First-principles data

Calculations on the (11-20) surface of KO3Br (space group R3m) (8.9 Å film) with PBE+D4 yield a calculated E_g (direct) of 3.851 eV.
Calculations on sodium lithium chromium oxide (NaLiCrO4) (space group #63) with DFT-PBEsol yield an avg. distance from Li to its 4 NNs of 2.015 Å.
Calculations on KNaBi8O12I2 (space group #71) with DFT-r2SCAN (remark: doubtful: the cell and its end members may not have kept one structure) yield a KBi4O6I–NaBi4O6I mixing energy (P6/mmm endmembers as reference) of 0.048 meV/atom.
Calculations on tetrataenite (FeNi) with DFT-PBEsol yield a volume per atom of 11 A^3/atom. In experiments on it, the volume is 11.49 Å³/atom (diffraction).